Simulation summary

- Ca5Ga2Bi (I4/mcm): r²SCAN mass per unit volume 3.80 g/cc, energy above the convex hull of competing phases -5 meV/atom, energy of cohesion 2.95 eV per atom, density of states at the Fermi level 0.43 per eV per atom
- Sr3In (P6_3/m): PBEsol heat of formation -0.26 eV per atom
- beryllium diphosphide (C2/c): HSE06 with spin-orbit coupling where it matters, at 300 K density of states effective mass of holes calculated with the HSE06 hybrid functional 0.66 mₑ
- Cr2SiO4 (Fddd), temperature: 600: Boltzmann equation in the hybrid HSE06 (remark: without scattering by spins) mean phonon thermal conductivity at 600 K from Boltzmann transport with the HSE06 hybrid functional 6.79 W/mK, lowest directional lattice thermal conductivity at 600 K from the Boltzmann transport equation with HSE06 3.06 W/mK, max-to-min anisotropy ratio of the phonon thermal conductivity at 600 K from HSE06 BTE calculations 3.44
- SbAsTe3 (C2/m), temperature: 900, bands: hse06, carriers: holes, doping: 19: r2SCAN's bands fitted to HSE06's (with spin-orbit coupling) electronic band gap used (HSE06 hybrid functional, spin-orbit effects included) 0.35 eV
- kotoite-type trimagnesium diborate: a photodiode's simulation (drift-diffusion, with HSE06's gap and AMSET on r2SCAN's bands) bandwidth-efficiency product (BEP) 0.00 GHz, quantum efficiency η at λ = 193 nm 0.00 %
- calcium metavanadate (C2/m): r2SCANh static dielectric constant 10.7; vs observed: static permittivity = 10.2 (powder, microwave dielectric measurement)
- Ca2MgPd2(001) slab (Immm): r²SCAN WF 2.40 eV
- TiMn2Ga5 (I4/mmm), j: 0.6, double counting: fixed, bands: r2scan, kelvin: 600: r2SCAN+DMFT at 600 K with J = 0.6 eV and a fixed double counting sensitivity of the electrical resistivity to a factor-of-ten decrease in the assumed scattering rate 6 %, DMFT-calculated S²/ρ in the PM phase at 600 K 0.1 μW/(cm K²), κ_el (DMFT, PM phase, T = 600 K) 8.5 W/mK
- NaCrO(AsO4) (C2/c): r2SCAN+U heat of formation -1.88 eV per atom
- MgAu2Ga2 (P6_3/mmc): r²SCAN atomic volume 19.6 Å3/atom
- LaRh3Sb2 (Pnma), element: Sb: r2SCAN, harmonic single-axis r.m.s. atomic displacement √⟨u²⟩ of Sb at T = 298 K (r2SCAN meta-GGA) 0.0935 angstrom
- lithium cesium chromate(111) slab (F-43m), spin-paired calculation: r²SCAN (remark: may be polar) surface energy 0.46 J m-2
- Ti2V2O7 (P-1): harmonic phonons (r2SCAN, with PBEsol+U's Born charges) min. optical phonon freq. at Γ (DFT-r2SCAN, neg. if imag.) 133 cm-1, r2SCAN frequency of the highest-lying Γ phonon before the LO-TO correction 741 cm-1, minimum r2SCAN phonon frequency at cell-doubling zone-boundary points (negative if imaginary) 98 cm-1, frequency of the leading phonon instability in r²SCAN (negative, 0 if no mode is unstable) 0 cm-1, highest phonon frequency calculated with r2SCAN 801 cm-1, average phonon frequency (r2SCAN) 380 cm-1
- Bi2Ga2Al2O9 (Pbam): HSE06 computed E_g (direct) 4.16 eV, mass per unit volume 6.73 g/cc, energy above the convex hull of competing phases -6 meV/atom
- Cu5Au (Cmmm): r2SCAN, from the optical spectrum free-carrier plasma frequency ω_p 8.19 eV
- SrHgAl (Pnma), spin-orbit: if heavy: Ziman's formula (on r2SCAN's electron-phonon coupling, with PBEsol's spin-orbit correction) phonon-limited TCR at 300 K (r2SCAN, including any SOC correction) 0.352 % per K
- La3Al2O7 (I4/mmm): r²SCAN computed band gap 0.00 eV
- SrBiO2I (Cmcm): strained cells' levels (r2SCAN, without spin-orbit coupling) electron DP constant 2.3 eV
- Hf3NiO (Cmcm): r²SCAN mass per unit volume 13.14 g/cc, energy above the convex hull of competing phases -4 meV/atom, energy of cohesion 6.68 eV per atom, density of states at the Fermi level 0.62 per eV per atom
- SrFeSbO5 (Pbam): r2SCAN+U mass per unit volume 5.42 g/cc, energy above the convex hull of competing phases 68 meV/atom
- DyHfB4(10-13) slab (P6/mmm): r²SCAN WF 3.14 eV
- KNd3Te4 (R-3m): Meep, on r2SCAN+rVV10 wire-grid polarisation extinction ratio for 365 nm light 12.9 dB, transmittance of the wire-grid polariser at a wavelength of 365 nm 74 %
- Mg2Zn3SeS4 (I-4m2), temperature: 300: Boltzmann equation in the hybrid HSE06 mean phonon thermal conductivity at 300 K from Boltzmann transport with the HSE06 hybrid functional 13.59 W/mK, lowest directional lattice thermal conductivity at 300 K from the Boltzmann transport equation with HSE06 8.97 W/mK, max-to-min anisotropy ratio of the phonon thermal conductivity at 300 K from HSE06 BTE calculations 1.77, mean relative phonon linewidth at 300 K (BTE, HSE06) 1.37 %